DFT results

Q: What does PBEsol give for HfCu2In in #225?
A: The bulk modulus B is 141 GPa.

Q: What does PET-OMAD-S (machine-learned potential) give for CsCl-type ScAu?
A: The bulk modulus B is 108 GPa.

Task: estimate the PBEsol result for CoAsS (cobalt sulfarsenide) in #198.
Answer: bulk modulus B 159 GPa

Q: What does PBEsol give for YScInN3 in #156?
A: The bulk modulus B is 185 GPa.

Task: estimate the PET-OMAD-S (machine-learned potential) result for GeSiC2 in #115.
Answer: bulk modulus B 195 GPa

Q: What does PBEsol give for CdHg3Se4 in #215?
A: The bulk modulus B is 52 GPa.

Task: estimate the PET-OMAD-S (machine-learned potential) result for TiSiC2 in #156.
Answer: bulk modulus B 180 GPa

Q: What does PBEsol give for B4 magnesium sulfide?
A: The bulk modulus B is 58 GPa.
In experiments on MgS (Fm-3m), the bulk modulus is 78.9 GPa (powder, high-pressure equation of state).

Task: estimate the PBEsol result for CsNa3I4 in #221.
Answer: bulk modulus B 14 GPa

Q: What does PBEsol give for zinc-blende silicon carbide (uniaxially strained by +1% along [001])?
A: The bulk modulus B is 218 GPa.
Experiment gives unstrained SiC (cubic, F-43m) a bulk modulus of 225 GPa.

Q: What does PBEsol give for 2H-gallium phosphide?
A: The bulk modulus B is 84 GPa.
In experiments on GaP (F-43m), the bulk modulus is 89.3 GPa.

Q: What does PBEsol give for AlNbC in #160?
A: The bulk modulus B is 191 GPa.

Task: estimate the PBEsol result for B2AsSb in #160.
Answer: bulk modulus B 119 GPa

Q: What does PBEsol give for MgCdSe2 in #156?
A: The bulk modulus B is 50 GPa.

Q: What does PET-OMAD-S (machine-learned potential) give for CaPbSe2 in #123?
A: The bulk modulus B is 48 GPa.

Q: What does PET-OMAD-S (machine-learned potential) give for V3W in #225?
A: The bulk modulus B is 196 GPa.

Task: estimate the PBEsol result for CaMg7Ge4 in P-43m.
Answer: bulk modulus B 50 GPa

Q: What does PBEsol give for rock-salt barium selenide (biaxial ε_∥ = +2%, (001) plane)?
A: The bulk modulus B is 34 GPa.
Experimentally, BaSe (Fm-3m) has a bulk modulus of 43 GPa (high-pressure x-ray diffraction).

Q: What does PBEsol give for AlBPSb in #156?
A: The bulk modulus B is 91 GPa.

Q: What does PBEsol give for ZnSiN2 (zinc silicon nitride) in #166 (biaxial ε_∥ = +1%, (11-20) plane)?
A: The bulk modulus B is 235 GPa.

Task: estimate the PBEsol result for AlBAs2 in #115.
Answer: bulk modulus B 96 GPa

Q: What does PBEsol give for NbMo3 in #123?
A: The bulk modulus B is 256 GPa.

Q: What does PBEsol give for rhombohedral germanium telluride (under 2 GPa pressure)?
A: The bulk modulus B is 56 GPa.
Experiment gives GeTe (rhombohedral, R3m) at ambient pressure a bulk modulus of 38.7 GPa (ceramic, 300 K, derived from ultrasonic sound velocities).

Task: estimate the PBEsol result for Ta2RuAl5 in #123.
Answer: bulk modulus B 155 GPa